First-principles data

- 12R-lead(II) iodide, freestanding sheet, 3L: PBE+D3 EA 3.8 eV
- TiGaAl (No. 109), Ti_Al[0] center (next to 2 Al, 6 Ga and 4 Ti), 24-atom supercell, referenced to the pure elements: MACE-MPA-0 (machine-learned potential) E_f 0.3 eV
- triiron silicide(110) surface (No. 225), 5.9-Å-thick slab: PBEsol average distance from each atom to its closest neighbor 2.391 Å, film thickness t from the outermost nuclear positions 3.997 Å, minimum nearest-neighbour distance 2.377 Å
- theta-aluminum oxide (No. 12): PET-OMAD-S (machine-learned potential) volume 9 Å3/atom [measured: volume = 9.37 Å³/atom (diffraction)]
- TaMoSe4 (No. 187), W_Mo center, 1-in-4 doping, with -0.75% equibiaxial strain parallel to (0001): PBE+D3(BJ) DOS within ~0.4 eV of E_F 0.371 states/eV per atom
- NiCu2 (No. 225), Pt_Ni center, site fraction 1/8: LDA a 5.362 Å, mean dopant-site bond length (CN = 8) 2.434 Å, relative change in mean atomic volume 2.494 %
- gamma-yttrium pyrosilicate(010) surface (No. 14), 16.2-Å-thick slab: PBEsol ionization potential 6.6 eV
- C14 Be2Mo, Va_Mo[0] center, 36-atom simulation cell, Be-rich chemical potentials: PBEsol E_f 3.1 eV
- TiCoCuAl (No. 25): PBEsol DOS within ~0.2 eV of E_F 0.755 states/eV per atom, average band velocity magnitude at E_F 3.147 10⁵ m/s
- RuIr2 (P-3m1), (0001) surface, 20.1 Å film: PET-OMat-S (machine-learned potential) surface formation energy 2.0 J/m²
- Mg3ZnO4(11-20) surface (No. 156), 6.4-Å-thick slab: LDA EA 3.3 eV
- CdZn, (11-20) thin film, ca. 9 Å thick: PBE work function 4.0 eV
- GaBSb2(11-20) surface (No. 160), 4.0-Å-thick slab: PBEsol calculated band gap 1.0 eV
- tetragonal Ba-122(101) surface, 11.4-Å-thick slab: LDA (remark: doubtful: it includes the strain energy of another functional's geometry) surface formation energy 1.5 J/m²
- HfMoO5 (No. 26): r2SCAN volume 17 Å3/atom
- InAl3Ga2N6 (No. 8), Pb_In center, site fraction 1/4: PBEsol a 16.75 Å, cell parameter along the b axis 3.196 Å, unit-cell parameter c 5.220 Å, mean dopant-site bond length (CN = 4) 2.248 Å, relative change in mean atomic volume 1.022 %
- gallium(III) phosphide(11-20) surface (No. 166), 5.8-Å-thick slab: PBE EA 4.8 eV [measured: GaP (F-43m): electron affinity = 4 eV (300 K)]
- HfWTi2O8 (Cmm2): HSE03 maximum atom-resolved spin moment 0.507 μB
- Sn6Ge8SiC5 (No. 6): PBEsol volume 20 Å3/atom
- Ta (Im-3m), (111) surface, 6.7 Å film: PBE work function 3.8 eV [measured: work function = 4 eV (single crystal, (111) face, linear temperature fit extrapolated to 0 K, thermionic emission)]
- europium iron arsenide (No. 139): r2SCAN DOS within ~0.2 eV of E_F 0.867 states/eV per atom, degree of spin polarisation around E_F -4.18 %, maximum atom-resolved spin moment 6.730 μB [measured: ordered moment = 6.8 μB (for Eu, in the orthorhombic phase that it takes on cooling)]
- Pb4HfZrSn2O12 (No. 38): AM05 harmonic mean of the directional hole effective masses 0.650 mₑ
- scandium aluminate (No. 161): r2SCAN calculated band gap 5.2 eV
- scheelite-type YAsO4 (I41/a), (001) surface, 8.4 Å film: r2SCAN calculated band gap 4.5 eV